Formula  Symmetry  System  experiment  Theory  Remark  Result
cadmium telluromolybdate (CdMoTeO₆)  #113  -  volume 14.05 Å³/atom (diffraction)  PBEsol  -  mean atomic volume 14 A^3/atom
rock-salt sodium fluoride  #225  -  zone-centre LO phonon 419 cm⁻¹ (NaCl structure, 298 K, IR reflectivity analysis)  PBE+D3  -  NAC-corrected ω_max at Γ 409 cm⁻¹; zone-center LO phonon frequency 409 cm⁻¹
Br₆TeTl₂  #128  based on the r²SCAN-rVV10 crystal structure  optical gap 2.06 eV (optical)  G₀W₀@r2SCAN, plus r2SCAN's shift by spin-orbit coupling  -  theoretical band gap 3.1 eV
monoclinic gallium(III) sulfide  -  -  a = 11.127, b = 6.412, c = 7.038 Å (monoclinic alpha'-Ga2S3, 300 K, powder XRD, on the paper's own axes)  r2SCAN  -  lattice parameter a 11.254 Å; b-axis length 6.459 Å; unit cell dimension c 7.059 Å; ∠(a, c) 121.07 deg
Fe3Si  Fm-3m  -  formation enthalpy -93.8 kJ/mol (298 K)  r2SCAN+D3  -  formation energy -0.2 eV per atom
B2 IrY  #221  -  -  r2SCAN+rVV10  -  spin moment at the Ir site 0.21 Bohr magnetons
Cr2N  P-31m  -  formation enthalpy -25.2 kcal/mol (hexagonal)  revPBE  -  formation energy -0.3 eV per atom
S₄Sc₂Zn  #227  -  a = 10.483 Å (spinel)  r2SCAN0  -  lattice parameter a 10.487 Å
perovskite YTiO3  Pnma  -  ordered moment 0.753 μB (for Ti, 2 K, neutron powder diffraction)  PBE+D3  -  spin moment at the Ti site 0.62 Bohr magnetons
tetragonal TlInSe2  I4/mcm  -  a = 8.075 Å  vdW-DF3-opt2  -  lattice parameter a 8.054 Å; unit cell dimension c 6.891 Å
1T-ZrS2  P-3m1  -  -  revPBE  it relaxed far from the starting structure  theoretical E_g (direct) 1.72 eV
cubic perovskite rubidium cobalt fluoride  -  -  static permittivity 6.14 (capacitance at 100 kHz)  r2SCAN+U, with HSE06's ε∞  -  static dielectric constant ε_0 6
Bi2ZnB2O7  Pba2  -  -  r2SCAN+D4  -  bulk modulus K 107 GPa
zircon erbium orthovanadate  -  -  -  AM05  4f levels left out  theoretical E_g (direct) 2.93 eV
ilmenite-type magnesium titanate  -  -  band gap 3.7 eV (298 K)  HSEsol  -  theoretical band gap 5.4 eV
CrGe₂LiO₆  #14  -  -  BEEF-vdW  -  bulk modulus K 92 GPa
ZnTe  F-43m  on the r2SCAN+rVV10 structure  bulk modulus 51 GPa  AFQMC, under hydrostatic pressure  in a supercell of 8 atoms, carried to the infinite crystal by the RPA  bulk modulus K 54 GPa
triclinic CuWO4  P-1  -  -  r2SCAN  -  theoretical E_g (direct) 1.30 eV
Fe2MnSi  Fm-3m  -  -  PET-OMATPES (a learned potential that was trained on r2SCAN), at its own relaxed structure and not DFT's  -  formation energy -0.2 eV per atom
ZrI3  Pmmn  -  ZrI3 (P63/mcm): volume 37.78 Å³/atom (diffraction)  r2SCAN  -  mean atomic volume 42 A^3/atom
ZnSO4·7H2O  P212121  -  -  PBEsol  -  lattice parameter a 6.647 Å; b-axis length 11.800 Å; unit cell dimension c 11.958 Å
rock-salt vanadium nitride  #225  -  -  vdW-DF3-opt2  -  net magnetization 0.0 μB per atom
thortveitite-type manganese pyrophosphate  #12  -  static permittivity 7.34 (powder, microwave dielectric measurement)  PBE  -  static dielectric constant ε_0 13
Ruddlesden-Popper Ba₂S₄Zr  -  -  a = 4.854, c = 15.911 Å (single crystal, 100 K, single-crystal X-ray diffraction)  revTPSS  -  lattice parameter a 4.974 Å; unit cell dimension c 15.774 Å